## Hf₂CoP (#38)
SevenNet-0 (machine-learned potential) results
frequency of the lowest Γ-point optical mode (negative values denote imaginary frequencies): 98.39 cm-1

## AuAlS2 (P2/c), +1.5% uniaxial strain along [001]
HSE06 results
frequency of the lowest Γ-point optical mode (negative values denote imaginary frequencies): 45.85 cm-1

## BaAgBiSe3 (P21/m)
HSE06 results
a-axis length: 8.833 Å
lattice constant b: 4.314 Å
unit cell dimension c: 9.511 Å
ρ_calc: 6.545 g/cm3
mean nearest-neighbour distance: 2.871 Å
lattice angle β of the conventional cell: 104.6 deg

## AuCoP (#129)
PBEsol+SOC results
electronic density of states near the Fermi level (within about 0.2 eV): 0.814 states/eV per atom

## ordered Mg₀.₇₅Zn₀.₂₅O (#65), under 2 GPa pressure
DD-r²SCANH results
theoretical band gap: 6.94 eV

## SrLa₂Te₂F₄ (#139)
HSE06 results
mean atomic volume: 21.1 A^3/atom

## Cd₂Be₂SSe₃ (#156)
PBEsol results
mean atomic volume: 21.4 A^3/atom

## BaMgTe2 (Cm)
HSE06 results
theoretical band gap: 2.12 eV

## B1 niobium monocarbide
BLYP results
mean atomic volume: 11.7 A^3/atom
experiment: volume = 11.16 Å³/atom (diffraction)

## RbNa₂As (#166)
BEEF-vdW results
E_form: -0.35 eV/atom

## RuNiGe (#129)
r2SCAN results
E_form: -0.13 eV/atom

## Cd₂Cu (#139)
r2SCAN results
ρ_calc: 9.142 g/cm3
mean nearest-neighbour distance: 2.738 Å
a-axis length: 3.063 Å
unit cell dimension c: 11.17 Å
mean Cd-site bond distance (CN = 12): 2.971 Å

## SnPb₄Se₂Te₃ (#160)
HSE06 results
theoretical band gap: 0.60 eV

## CoNiTe2O2 (P4mm), -1.2% biaxial strain in the (001) plane
PBEsol+DMFT results
theoretical band gap: 0.00 eV

## Pb₂TiSe₂S₂ (#42)
HSE06 results
theoretical band gap: 2.19 eV

## KRb₃Ag₂Sb₂ (#6)
r2SCAN results
CBM effective mass: 0.42 mₑ

## Cs₂MgH₄ (#139), biaxially strained by +2.4% in the (100) plane
GLLB-SC results
theoretical band gap: 6.30 eV

## K2Li4BiAs (Pmm2)
optB88-vdW results
E_form: -0.58 eV/atom

## MoRu3Co2 (P-6m2)
LDA results
net magnetization: 0.37 μ_B/atom

## Bi2AsSe (C2/m)
HSE06 results
mean atomic volume: 27.1 A^3/atom

## Hf₂PdIn (#123)
PET-OMat-S (machine-learned potential) results
mean atomic volume: 19.8 A^3/atom

## Hf₄PdHg (#123)
HSE06 results
theoretical band gap: 0.00 eV

## SrLiSi (#194)
HISS results
mean atomic volume: 24.7 A^3/atom

## Rb2Li2ZnCdSe4 (C222), on the lattice of Rb2Li2MgZnSe4
PBEsol results
static dielectric constant ε0: 10.5

## ordered Zr₁.₅Ti₀.₅N (#38)
PBEsol results
frequency of the lowest Γ-point optical mode (negative values denote imaginary frequencies): 60.55 cm-1
λep: 0.380
electron mean free path λ (300 K): 5.555 nm

## Nb₂PtPd (#139)
PBEsol results
electrical resistivity at 300 K: 11.0 micro-ohm cm

## ordered AlP₀.₅As₀.₅ (#160)
RS-DDH results
theoretical smallest direct gap: 2.946 eV

## Cs₂Cd₂SnTe₄ (#12), ε_[100] = -3%, uniaxial
MACE-MPA-0 (machine-learned potential) results
mean atomic volume: 39.7 A^3/atom

## 2H-cuprous aluminate, biaxially strained by -2.4% in the (112̄0) plane
HSE06 results
theoretical smallest direct gap: 3.881 eV

## Ba2ZrTaO6 (P4/mmm)
r2SCAN results
theoretical band gap: 0.00 eV

## Ga₅N₂PAs₂ (#8)
r2SCAN results
E_form: -0.31 eV/atom

## PtRh (#187)
r2SCAN results
remark: without LO-TO splitting
ω_max(Γ): 209 cm-1